BiSbSeTe2 (C2/m), sheet, 2 layers by HSE06@PBE → conduction band minimum below the vacuum level 4.30 eV
Bi4S3Se3 (Pm), sheet, 2 layers by rVV10 (remark: doubtful) → conduction band minimum below the vacuum level 4.49 eV
HfTiO4 (I-4m2), (100) surface, 3.9 Å film by DFT-LDA → conduction band minimum below the vacuum level 3.62 eV
CsInSe3 (P21/c), (0 1 0) facet, d_slab = 11.8 Å by DFT-LDA → conduction band minimum below the vacuum level 3.39 eV
3C-aluminum nitride, (1 1 0) facet, d_slab = 15.6 Å by PBE+D3 → conduction band minimum below the vacuum level 2.89 eV [experiment: AlN (wurtzite, P63mc): electron affinity = 1.9 eV (298 K)]
chalcopyrite CuAlS2 (I-42d), (110) surface, 7.5 Å film by DFT (PBEsol) → conduction band minimum below the vacuum level 3.80 eV
wurtzite zinc sulphide, (10-10) facet, d_slab = 6.7 Å by DFT (PBEsol) → conduction band minimum below the vacuum level 3.79 eV [experiment: ZnS (phase not stated): electron affinity = 3.9 eV (300 K)]
ordered Mg0.5Zn0.5Cl2 (P2/m), free-standing 2D crystal, N = 2 layers by RPBE+D3 → conduction band minimum below the vacuum level 3.20 eV
Si (silicon) (C2/m), (1 1 0) facet, H-capped slab of thickness 6.5 Å by DFT-LDA → conduction band minimum below the vacuum level 3.08 eV
monoclinic gallium(III) oxide, (1 0 0) facet, d_slab = 18.2 Å by DFT (r2SCAN) → conduction band minimum below the vacuum level 4.79 eV [experiment: electron affinity = 4 eV (single crystal, (100) face, photoemission spectroscopy)]
romarchite (stannous oxide), free-standing 2D crystal, N = 3 layers by r²SCAN+D3(BJ) → conduction band minimum below the vacuum level 3.82 eV [experiment: SnO (P4/nmm): electron affinity = 3.8 eV (printed film about 4 nm thick, UPS)]
GeBi2Te4 (R3m), free-standing 2D crystal, N = 2 layers by r²SCAN+rVV10 (remark: doubtful) → conduction band minimum below the vacuum level 4.22 eV
HAlS2, free-standing 2D crystal by HSE06@PBE → conduction band minimum below the vacuum level 3.11 eV
ZrTiO4 (P21), (001) surface, 10.3 Å film by DFT (PBE) → conduction band minimum below the vacuum level 1.65 eV
ordered CdSe0.8Te0.2 (I-4m2), (1 0 0) facet, d_slab = 4.5 Å by DFT (PBE) → conduction band minimum below the vacuum level 3.85 eV
Ga4TeSe3 (P2/m), sheet, 1 layer by DFT (r2SCAN) (remark: doubtful) → conduction band minimum below the vacuum level 3.64 eV
ordered W0.5Mo0.5S2 (C2/m), free-standing 2D crystal, N = 2 layers by HSE06@PBE → conduction band minimum below the vacuum level 3.77 eV
ZrO2 (zirconium dioxide), (100)-oriented film, ~9 Å thick by HSE03 → conduction band minimum below the vacuum level 1.80 eV
HfO2 (hafnia), (100)-oriented film, ~12 Å thick by HSE06@PBE → conduction band minimum below the vacuum level 2.99 eV
Cs2TiBrICl4 (I4mm), (1 0 0) facet, d_slab = 7.4 Å by DFT (PBE) → conduction band minimum below the vacuum level 4.67 eV
ordered Zr0.25Hf0.75O2 (Cmmm), (0 1 0) facet, d_slab = 6.9 Å by DFT-LDA → conduction band minimum below the vacuum level 4.03 eV
BaSrTiO4 (I4mm), (100) surface, 9.8 Å film by DFT (PBE) → conduction band minimum below the vacuum level 1.98 eV
ordered Ga0.5Al0.5N (P3m1), (11-20) facet, d_slab = 6.3 Å by HSE06@PBE → conduction band minimum below the vacuum level 3.32 eV
Mg2Cd2HgTeSe4 (C2), (1 0 0) facet, d_slab = 4.8 Å by DFT (r2SCAN) → conduction band minimum below the vacuum level 4.26 eV